DFT results

In experiments on undoped BiNa3O4 (monoclinic, P2/c), the band gap is 2.61 eV (powder). With PBE0@PBE, we obtain for Li replacing Na (site 3 of 3) in monoclinic BiNa₃O₄ (P2/c) (1 in 12) (remark: doubtful) a calculated largest gap near EF of 3.343 eV.
Calculations on a (100) film of Y2O3 (about 11 Å thick, with S for the outermost O) with PBEsol yield a ⟨dNN⟩ of 2.230 Å, a thickness between the outermost atoms of 11.76 Å and a distance from a substituted site to the nearest host atom in the film of 2.673 Å.
Calculations on hexagonal FLaMg₂Te₃ (P6̄m2) (under +1.6% of biaxial strain in the (0001) plane (on the ordered crystal's own axes)) with PBEsol yield a calculated largest gap near EF of 1.324 eV and a calculated E_LUMO − E_HOMO of 1.324 eV.
Calculations on Y2ScGaN4 (R3m) with HSE06+D3(BJ)-ATM yield a calculated largest gap near EF of 1.527 eV and a calculated E_LUMO − E_HOMO of 1.527 eV.
Calculations on fcc Cu with PBE yield a DOS near EF (about ±0.4 eV) of 0.271 states/eV per atom.
Calculations on orthorhombic Ag₄Li₄OS₃ (Imm2) with SevenNet-0 (machine-learned potential) yield a Debye temperature from elastic constants of 180.9 K.
With HSE06, we obtain for the (112̄0) facet of rhombohedral BInNP (R3m) (6.8 Å film) a calculated lowest direct bandgap of 1.270 eV.
In the lab, bulk O3Sc2 (Ia-3) shows a band gap of 6.0 eV (approximate). Calculations on the (0001) facet of A-type O₃Sc₂ (11.1 Å film) with HSE06 yield a calculated band-gap energy of 5.6 eV.
With r2SCAN, we obtain for HfZr3N4 (Pmmm) a formation energy of -2.0 eV atom⁻¹.
Calculations on the (11-20) surface of SnSiGe2 (R3m) (8.2 Å film, hydrogen-capped) with PBEsol yield a centre-to-centre vertical distance between the film's highest and lowest atoms other than hydrogen of 6.405 Å and a minimum pair distance r_min (H atoms omitted) of 2.391 Å.
Experiment gives bulk CSi (2H, P63mc) a band gap of 3.2 eV. With LDA, we obtain for the (101̄0) facet of 2H-CSi (8.0 Å film, hydrogen-capped) a calculated band-gap energy of 2.9 eV.
Calculations on Sc2In3AlN6 (P3m1) with r2SCAN yield an a of 3.196 Å and a c of 15.65 Å.